DFT results

| Compound | Space group | Case | expt. | Method | Remark | Result |
|---|---|---|---|---|---|---|
| MgZnCo4S8 | F-43m | - | - | r²SCAN | - | average volume per atom 16 Å³/atom |
| ordered InAs0.5Sb0.5 | P4/nmm | started as Pmmn | - | GGA-PBEsol | - | average volume per atom 26 Å³/atom |
| In3GaPAs3 | P3m1 | +0.75% biaxial strain in the (0001) plane | - | rMS-RPBEl | - | average volume per atom 27 Å³/atom |
| Si | - | - | Poisson's ratio 0.27 (diamond, single crystal, 300 K), Vickers hardness 12 GPa, longitudinal speed of sound 8429 m/s, transverse speed of sound 5.3 km/s (cubic), Debye temperature 645 K (cubic, single crystal) | r²SCAN | - | Poisson's ratio from the Hill-averaged bulk and shear moduli 0.212; HV (empirical estimate) 10.47 GPa; longitudinal sound velocity vl (polycrystalline) 9.054 km s⁻¹; polycrystalline transverse sound velocity 5.470 km s⁻¹; Debye temperature ΘD from the average sound velocity 662.0 K |
| Cu2ZnGaTe4 | Ama2 | - | - | HSE | doubtful: it includes the strain energy of another functional's geometry | total-energy difference E − E(ordered I-42m) 5.953 meV/atom |
| ordered Zr1.5Ti0.5HfGe2 | Amm2 | - | - | HSE | - | density of states N(E) averaged over approximately EF ± 0.2 eV 0.567 states/eV per atom |
| Ru6Al | R-3 | on the lattice of Cu6Al | - | GGA-PBEsol | - | density of states N(E) averaged over approximately EF ± 0.2 eV 0.984 states/eV per atom |
| CO2 | Pbcn | at 3 GPa | - | rVV10 | - | computed Eg (direct) 6.406 eV |
| Cd2NiC10N4O8H14Cl4 | P-1 | - | - | r²SCAN | doubtful | electron effective mass 5.60 m0 |
| ordered CaI1.5Br0.5 | P-3m1 | - | - | GGA-PBEsol | doubtful: two programs disagree under PBEsol | electron effective mass 0.34 m0 |
| AlBN2 | Pmm2 | at 8 GPa | - | r2SCAN+rVV10 | - | harmonic mean of the directional hole effective masses 1.213 m0 |
| ordered CuCdS0.5Se1.5 | Cmmm | on the lattice of Cu2Ge2SSe3 | - | r2SCAN-L | - | density of states N(E) averaged over approximately EF ± 0.2 eV 0.485 states/eV per atom |